Computed values

rVV10 predicts that a free-standing 2D crystal of chromium silicon tritelluride in R-3, no. 148 (2-layer slab) has a cleavage energy of 0.38 J m-2. DFT-r2SCAN predicts that a hafnium-on-tantalum substitution (Hf_Ta) in TaSiAs in P4/nmm, no. 129 (on 1 of 8 sublattice sites) has an energy of substitution of -0.70 eV. DFT-PBE predicts that a (11-20) film of Bi (about 14 Å thick, with Ge for the outermost Bi) has a computed energy band gap of 0.00 eV. DFT (LDA) gives a free-standing 2D crystal of WTeSe in Pm, no. 6 (1 monolayer) (remark: doubtful: the gap is so narrow that the bands may be crossed or inverted) a computed smallest direct gap of 0.264 eV. DFT-PBEsol predicts that a free-standing 2D crystal of ordered Sn0.25Ge0.75O (remark: doubtful) has a conduction band minimum below the vacuum level of 3.08 eV. DFT-PBE predicts that the (11-20) surface of CoAgAl in P3m1 (4.2 Å film) has an average DOS within approximately ±0.2 eV of the Fermi level of 0.873 states/eV per atom, a spin polarization near the Fermi level of -31.57 % and a maximum local spin moment of 1.623 μB. DFT-PBEsol predicts that RuCoAl2 in P4/mmm, no. 123 has a lattice parameter along the a axis of 2.914 angstrom, a lattice parameter c of 5.793 angstrom, a mass density of 7.225 g/cc, an average nearest-neighbor distance of 2.505 angstrom and a shortest nearest-neighbor distance of 2.492 angstrom. revTPSS gives a (100)-oriented surface of Ga2AlSbAs2 in Imm2, no. 44 (film 4.1 angstroms in thickness) (remark: doubtful: it includes the strain energy of another functional's geometry) a surface energy per unit area of 0.49 J m-2. Experimentally, WS2 (R3m) has an electron affinity of 3.62 eV (film, 1 layer, inverse photoemission with UPS). PBE+D3(BJ) predicts that a free-standing 2D crystal of tungsten(IV) sulfide in P63/mmc, no. 194 (3-layer slab) has a conduction band minimum below the vacuum level of 4.01 eV. DFT-PBE predicts that a (100)-oriented surface of LaNiSi in I41md, no. 109 (film 10.5 angstroms in thickness) has a workfunction of 3.39 eV. PET-OMat-S (machine-learned potential) gives a (110)-oriented surface of ordered Hf0.5Ti0.5GeSi in F222, no. 22 (film 4.4 angstroms in thickness) a surface energy per unit area of 1.08 J m-2. revPBE+D3(BJ) predicts that a sheet of InGaSe2 in R3m (3 layers) has a computed energy band gap of 0.85 eV.